A two-dimensional (2D) nanosheet of YCl3 (isotropic in-plane strain of +1.5%) was studied in DFT (PBEsol) (remark: doubtful), where its hole effective mass (harmonic mean over directions) equals 1.519 m_e.
Within DFT (PBE), Ga4PAsSb2 (P1, No. 1) (P1 configuration, 54% heteroatomic pairs) is found to have an energy relative to the Cm ordering with 46% unlike pairs of -20.99 meV/atom.
In3GaSe3S (P3m1, No. 156) (8 GPa) was studied in DFT-LDA, where its hole effective mass (harmonic mean over directions) equals 0.316 m_e.
Within DFT (PBEsol), Mn3Ga (Pm, No. 6) is found to have a V/N of 11.7 A^3/atom.
Measurements on CuCo2S4 (Fd-3m) find a = 9.475 Å (normal cubic spinel, powder XRD) and a density of 4.84 g/cm³ (carrollite). spinel CuCo2S4 was studied in DFT (PBE), where its lattice parameter a equals 9.478 Å, its D_calc equals 4.831 g cm⁻³ and its mean nearest-neighbour distance equals 2.255 Å.
Ta3AlC4 (Cmmm, No. 65) was studied in DFT (PBEsol), where its ΔEf equals -0.43 eV per atom.
Within DFT-LDA, a sheet of SnGeBi4Se8 (+1.2% biaxial strain in its plane) (remark: doubtful) is found to have a work function of 5.59 eV.
ScCu3Se3 (R-3) (+3% biaxial strain in the (0001) plane) was studied in r2SCAN meta-GGA, where its out-of-plane strain ε⊥ for the (0001) orientation equals -1.858 %.
Within EAM (force field), Ni3Ag2Cu (P3m1, No. 156) is found to have a lowest optical phonon frequency at Γ (imaginary shown as negative) of 21.48 cm-1.
Sn3Ge3N8 (Pm, No. 6) ((001) biaxial strain, ε∥ = +2.25%, ε⊥ = 0) was studied in BLYP (remark: doubtful), where its hole effective mass (harmonic mean over directions) equals 8.871 m_e.
Within DFT (PBEsol), LaNi3B2 (P6/mmm, No. 191) (at the lattice parameters of LaRh3B2) is found to have a net magnetization of 0.00 μ_B/atom.
ZrMo3Fe3Ge6 (Cmm2, No. 35) was studied in PET-OMat-S (machine-learned potential) (remark: not the ground state), where its V/N equals 15.5 A^3/atom.
AlB3N4 (Imm2, No. 44) (1.5 GPa) was studied in GFN1-xTB (tight binding), where its average electron effective mass equals 0.91 m_e.
WZrS3Se (P3m1, No. 156) (+2.4% (0001) biaxial strain) was studied in PBE+D3(BJ) (remark: doubtful), where its D(E) averaged from about 0.2 eV below to about 0.2 eV above EF equals 0.242 states/eV per atom.
Measurements on ZnS (β (cubic)) find a band gap of 3.6 eV (direct). 10H-ZnS was studied in PBE0, where its theoretical bandgap energy equals 3.92 eV.
CdGeP2 (R3m) was studied in r2SCAN+rVV10, where its D(E) averaged from about 0.2 eV below to about 0.2 eV above EF equals 0.223 states/eV per atom and its mean Fermi velocity ⟨vF⟩ equals 3.494 10⁵ m/s.